compound; space group; theory; remark; result; experimental value
Tm2Ba3O5Cl2; I4/mmm; hybrid DFT (HSE06); -; "high-frequency dielectric constant 3.48; n 1.87; optical anisotropy Δn 0.011; below-gap reflectance 0.091; high-frequency polarizability α_∞ 25.5 Å³ per formula unit"; -
BaAsO3; P1; hybrid DFT (HSE06); -; "high-frequency dielectric constant 2.97; n 1.72; optical anisotropy Δn 0.060; below-gap reflectance 0.070; high-frequency polarizability α_∞ 8.74 Å³ per formula unit"; -
Mg2SrSb2; P-3m1; hybrid DFT (HSE06); -; "high-frequency dielectric constant 8.56; n 2.92; optical anisotropy Δn 0.007; below-gap reflectance 0.241; high-frequency polarizability α_∞ 25.7 Å³ per formula unit"; -
NH4VO3; Pbcm; r2SCAN and r2SCAN+rVV10; has imaginary modes; "high-frequency dielectric constant 3.31; n 1.82; optical anisotropy Δn 0.091; below-gap reflectance 0.085; high-frequency polarizability α_∞ 8.38 Å³ per formula unit; maximum polar-mode LO frequency ω_LO 3428 cm⁻¹"; refractive index = 1.925 (powder, at 589 nm, greatest principal value, grain immersion in white light)